Computed values

Compound; Symmetry; Functional; Remark; Total magnetic moment per atom [μ_B/atom]; experiment
Hg2Hf3B4; #164; r2SCAN meta-GGA; -; 0.0; -
Hf4In2N3; #164; r2SCAN meta-GGA; -; 0.0; -
V4Ca5O15; #150; r2SCAN meta-GGA; -; 0.0; -
TlZr2ScC2S2; #166; r2SCAN meta-GGA; -; 0.0; -
Al8Hg6PbTe20; #5; r2SCAN+rVV10; -; 0.0; -
La2BC; #63; r2SCAN meta-GGA; -; 0.0; -
L12 Cu3Pt; -; r2SCAN meta-GGA; -; 0.0; -
SiP; #36; HSE06 hybrid DFT; -; 0.0; -
PtPd5Sb2; #55; DFT (PBEsol); -; 0.0; -
KB4O6; #147; r2SCAN meta-GGA; -; 0.0; -
Ga2Te3; #169; r2SCAN+rVV10; -; 0.0; -
ordered Cs4Ta0.5Nb0.5AsS3; #1; HSE06+D3; -; 0.0; -
LiTeOF5; #12; r2SCAN meta-GGA; -; 0.0; -
MnHfP; #62; r2SCAN meta-GGA; -; 0.7; saturation moment per atom = 0.6667 μB (orthorhombic TiNiSi-type, 2 K, magnetometry)
Cs2NiAl4Si2; P-3m1; r2SCAN+rVV10; -; 0.0; -
PtNa4O5; #87; r2SCAN meta-GGA; the magnetic order is undecided; 0.0; -
Ti2MgN3; #164; r2SCAN meta-GGA; -; 0.0; -
Ag31Cu15Hg2P16O64; #1; r2SCAN meta-GGA; the magnetic order is undecided; 0.0; -
AlCuNi3Si3; #146; r2SCAN meta-GGA; -; 0.0; -
BiCa2Br; #15; r2SCAN meta-GGA; -; 0.0; -
AlLiP4; #76; r2SCAN meta-GGA; -; 0.0; -
Heusler SnMnNi2; -; r2SCAN meta-GGA; -; 1.1; saturation moment per atom = 1 μB (L2_1 Heusler, 3 K, SQUID M(H) extrapolated from 7 T)
CrTiB2O6; #148; r2SCAN+U; -; 0.0; -
LaAg2AlS4; I222; HSE06 hybrid DFT; -; 0.0; -
Ga11ZnHfAs13; #1; r2SCAN+rVV10; -; 0.0; -
Th5La4Pb4O20; #63; r2SCAN meta-GGA; -; 0.0; -
Sc12Hf6Ti6C17; P-3m1; r2SCAN meta-GGA; the magnetic order is undecided; 0.0; -
IrNiP; #216; r2SCAN meta-GGA; -; 0.0; -
WZrC2; #166; r2SCAN meta-GGA; -; 0.0; -
SrY2Zr6N9; P-3m1; r2SCAN meta-GGA; -; 0.0; -
Zn12Li14N13; #1; r2SCAN meta-GGA; -; 0.0; -
Zn2Y2S5; #115; r2SCAN meta-GGA; -; 0.0; -